First-principles data

When Ru₂PtNiGe₄ in Pm, monoclinic (+2% uniaxial strain along [100]) is calculated with AM05, the near-Fermi-level density of states (DOS, window half-width ≈ 0.4 eV) is 0.436 states/eV per atom.
When an atomically thin sheet of gallium(II) sulfide (GaS) (-0.75% uniaxial strain in its plane, at right angles to a shortest lattice vector) is calculated with PBEsol, the calculated energy band gap is 2.46 eV.
We ran PBEsol on MnOsSn in P63/mmc and found that its formation enthalpy is 0.40 eV/atom.
We ran WC on MgCdZn₂O₄ in Pm, monoclinic (+1.5% shear strain between [100] and [010]) and found that its directional harmonic mean hole mass ⟨1/mh*⟩⁻¹ is 0.530 m₀, its strain energy is 0.271 meV per atom and its shear stress component is 0.459 GPa.
When rock-salt scandium nitride (+1.2% biaxial strain in the (001) plane) is calculated with PW91, the volume is 11.7 Å3/atom. Experiment gives unstrained ScN (Fm-3m) a volume of 10.94 Å³/atom (diffraction).
We ran PBE on TiIr₂NiSi₄ in Pm, monoclinic (+1.12% shear strain between [100] and [010]) and found that its average nearest-neighbor distance is 2.354 Å, its distance from iridium to the closest atom in its first coordination shell is 2.320 Å and its maximum distance from Ir to its first-shell neighbors is 2.723 Å.
When NbWS₄ in P6̄m2, hexagonal is calculated with PET-OMat-S (machine-learned potential) (remark: doubtful: it includes the strain energy of another functional's geometry), the formation enthalpy is -0.88 eV/atom.
We ran PBE on GaInBN3 in P3m1 and found that its volume is 11.1 Å3/atom.